First-principles data

Formula	Symmetry	System	experimental value	Functional	Remark	Result
VNiSi	F-43m	-	-	PET-OMat-S (machine-learned potential)	-	lowest q = 0 optical phonon frequency ν_opt (minus sign if imaginary) 280.9 cm^-1
Li4AsH	I41/a	-	-	PET-MAD-S 1.6 (machine-learned potential)	-	average volume per atom 15.3 Å^3/atom
Ti-Al-Nb-Co compound TiAl2NbCo8	P3m1	-	-	PET-OMat-S (machine-learned potential)	-	average volume per atom 12.1 Å^3/atom
IrNi3Si8 (iridium nickel silicide)	P4/mmm	-	-	SevenNet-l3i5 (machine-learned potential)	doubtful: it relaxed to a cell whose proportions differ from the given one's by over 8%; without LO-TO splitting	highest-frequency Γ mode without LO–TO splitting 348 cm^-1
PbSnSTe	R3m	-	-	r²SCAN	-	computed E_g (direct) 0.465 eV
ZrC	P63mc	started as P63mc (form 2)	-	RPBE	doubtful: it includes the strain energy of another functional's geometry	energy per atom referenced to form 1 in space group P63mc 8.04 meV/atom
zinc-blende GaN	F-43m	at 3 GPa	GaN (zincblende, F-43m) at ambient pressure: band gap = 3.3 eV (0 K, direct)	B3LYP	-	computed E_g (direct) 3.317 eV
orthorhombic zinc silicon nitride	-	biaxial ε_∥ = +2.4%, (010) plane	-	r²SCAN	-	computed energy gap 3.64 eV
osbornite (titanium mononitride)	-	biaxial ε_∥ = -0.75%, (001) plane	-	PBEsol	-	density of states within about 0.2 eV of the Fermi energy 0.397 states/eV per atom; average Fermi velocity 7.394 10⁵ m/s; E(ε) − E(0) 2.277 meV/atom; average in-plane stress (σ_xx + σ_yy)/2 (tensile > 0) -5.372 GPa
Au-Mn compound AuMn	Pm-3m	-	-	MACE-MPA-0 (machine-learned potential)	not the ground state	bulk modulus B 114 GPa
Ga2AlP3 (gallium aluminum phosphide)	Imm2	-	-	PBE	-	G_H 49.67 GPa; E_Hill 123.2 GPa
strontium aluminum niobate (Sr2AlNbO6)	P4/mmm	-	-	r²SCAN	doubtful: it includes the strain energy of another functional's geometry	E_f -3.29 eV per atom
Ba2ZrSnO6	P4/mmm	+2.4% biaxial strain in the (001) plane, other dimensions held	-	PBEsol	-	average nearest-neighbor distance ⟨d_NN⟩ 2.265 angstrom; shortest Sn–X distance (X in the first shell) 2.047 angstrom; maximum first-shell bond length around tin 2.133 angstrom
nickel(II) selenide (NiSe)	P63mc	-	NiSe (phase not stated): density = 7.2 g/cm³ (300 K)	PBEsol	-	density ρ 6.389 g/cm3; average nearest-neighbor distance ⟨d_NN⟩ 2.274 angstrom; lattice parameter a 3.550 angstrom; lattice parameter c 6.557 angstrom; mean Ni-site bond distance (CN = 4) 2.279 angstrom
Eu3La3Ga2O10 (europium lanthanum gallium oxide)	Fmm2	-	-	r²SCAN	-	E_f -2.91 eV per atom
SnSi3O8	C2	-	-	HSE06	-	computed energy gap 5.27 eV
ZrO2	Pbcn	-	-	PBE	-	conduction-band effective mass 1.44 m0
Ta4S3Se5	Pm	biaxial ε_∥ = -0.5%, (001) plane	-	PBE+D3(BJ)	-	maximum first-shell bond length around sulfur 2.474 angstrom; lattice strain perpendicular to the (001) planes 0.153 %
Nb-Au compound Nb3Au	Pm-3n	uniaxially strained by +4.5% along [110]	unstrained Nb3Au (Pm-3n): volume = 17.73 Å³/atom (diffraction)	PET-OMAD-S (machine-learned potential)	-	average volume per atom 17.5 Å^3/atom
Sn2Sb2Te5	R3m	biaxial ε_∥ = +1%, (0001) plane	-	r2SCAN+rVV10	-	average volume per atom 33.4 Å^3/atom
Ti3GeO8	Cmmm	biaxial ε_∥ = +2.4%, (010) plane	-	PBE	-	conduction-band effective mass 0.88 m0
TiSi4C5	R3m	biaxial ε_∥ = -1%, (0001) plane	-	PET-MAD-S 1.6+D3(BJ) (machine-learned potential)	-	average volume per atom 10.6 Å^3/atom
Cu-Pt-Ni compound Cu2PtNi	R3m	-	-	PBEsol	doubtful	total magnetic moment per atom 0.07 μB per atom
SnGeSi6	P-42m	-	-	PBE0	-	computed energy gap 1.44 eV